With r2SCAN, we obtain for SrW2O6 [C2/m] ((001) in-plane biaxial strain of -1.5%, no out-of-plane cell relaxation) (remark: without LO-TO splitting) an ω_max(Γ) of 792 cm⁻¹.
With PBEsol, we obtain for ZnAl2Se4 [I-42m] (under biaxial strain of -2% in the (110) plane) (remark: without LO-TO splitting) an ω_max(Γ) of 409 cm⁻¹.
With r2SCAN, we obtain for Nb2CrFe [Fm-3m] (remark: without LO-TO splitting) an ω_max(Γ) of 275 cm⁻¹.
With r2SCAN, we obtain for Sr4Sb2O [I4mm] (+1% uniaxial strain along [001]) (remark: without LO-TO splitting) an ω_max(Γ) of 296 cm⁻¹.
With MACE-MPA-0 (machine-learned potential), we obtain for Ni5As [Cmmm] (remark: without LO-TO splitting) an ω_max(Γ) of 246 cm⁻¹.
Calculations on PbGe3C2 [P3m1] (under 5 GPa pressure) with PET-MAD-S 1.6 (machine-learned potential) (remark: without LO-TO splitting) yield an ω_max(Γ) of 716 cm⁻¹.
Calculations on PtTe [P6_3/mmc] with r2SCAN (remark: without LO-TO splitting) yield an ω_max(Γ) of 143 cm⁻¹. In experiments on PtTe (R-3m), the highest zone-centre phonon is 185.1 cm⁻¹ (film, Raman).
With PBEsol, we obtain for In3AlPAs3 [R3m] (-3% strain applied along the [1-100] axis) (remark: without LO-TO splitting) an ω_max(Γ) of 358 cm⁻¹.
With BEEF-vdW, we obtain for AuGaTe2 [I-42d] (remark: without LO-TO splitting) an ω_max(Γ) of 188 cm⁻¹.
Calculations on Li2PdAl [F-43m] with PET-OMAD-S (machine-learned potential) (remark: without LO-TO splitting) yield an ω_max(Γ) of 432 cm⁻¹.
Calculations on Mo3Sn [P4/mmm] with HSE06 (remark: without LO-TO splitting) yield an ω_max(Γ) of 266 cm⁻¹.
With PBEsol, we obtain for Tl2MoO2S2 [C2/c] (remark: without LO-TO splitting) an ω_max(Γ) of 850 cm⁻¹.
With vdW-DF, we obtain for InGeTe2 [R-3m] (remark: without LO-TO splitting) an ω_max(Γ) of 125 cm⁻¹.
Calculations on hexagonal Y2O3 [P-3m1] with LDA (remark: without LO-TO splitting) yield an ω_max(Γ) of 520 cm⁻¹. As measured, Y2O3 (Ia-3) has a highest zone-centre phonon of 592 cm⁻¹ (powder, Raman).
Calculations on LiYPdSn [F-43m] with BEEF-vdW (remark: without LO-TO splitting) yield an ω_max(Γ) of 232 cm⁻¹.
Calculations on MgCd2BeS4 [Pm] with r2SCAN (remark: without LO-TO splitting) yield an ω_max(Γ) of 523 cm⁻¹.